At the DD-r2SCANH level, ThSrK<sub>2</sub>Se<sub>4</sub> (space group P2/m) shows a theoretical maximum gap around the Fermi energy of 3.614 eV and a theoretical energy gap between occupied and unoccupied states of 3.614 eV.
According to BEEF-vdW, Ta substituting for Ca in Ca2Al2O5 (space group Ima2) (1 in 8) has a theoretical maximum gap around the Fermi energy of 2.309 eV and a theoretical energy gap between occupied and unoccupied states of 0.784 eV.
According to HSE, kesterite CZGeS has a theoretical maximum gap around the Fermi energy of 1.997 eV and a theoretical energy gap between occupied and unoccupied states of 1.997 eV. Experiment gives Cu2ZnGeS4 (I-4) a band gap of 2.25 eV (single crystal, spectroscopic ellipsometry at room temperature).
At the r2SCANh level, V<sub>Fr</sub><sup>0</sup> in Fr<sub>2</sub>AsOF<sub>5</sub> (space group I4mm) (36-atom supercell) shows a theoretical maximum gap around the Fermi energy of 4.444 eV, a theoretical energy gap between occupied and unoccupied states of 0.166 eV, a net magnetic moment of the simulation cell (spin only) of 1 μB and a max. atomic spin moment m<sub>s</sub> of 0.324 μB.
At the HSE level, V<sub>In</sub><sup>0</sup> in Al<sub>3</sub>GaIn<sub>2</sub>Sb<sub>6</sub> (space group P-4m2) (24-atom supercell) shows a theoretical maximum gap around the Fermi energy of 0.712 eV and a theoretical energy gap between occupied and unoccupied states of 0.000 eV.
According to DFT-LDA, Mg<sub>Bi</sub> in HBiSe<sub>2</sub>O<sub>6</sub> (space group Cmc2<sub>1</sub>) (1 out of 4) has a theoretical maximum gap around the Fermi energy of 3.120 eV and a theoretical energy gap between occupied and unoccupied states of 0.043 eV.
According to HSE, a neutral Ga-on-Al antisite (site 6 of 7) in GaAl7As4Sb4 (space group R3m) (48-atom cell) has a theoretical maximum gap around the Fermi energy of 1.093 eV and a theoretical energy gap between occupied and unoccupied states of 1.093 eV.
At the r2SCAN0 level, AlGaB<sub>2</sub>P<sub>4</sub> (space group Cm) shows a theoretical maximum gap around the Fermi energy of 2.156 eV and a theoretical energy gap between occupied and unoccupied states of 2.156 eV.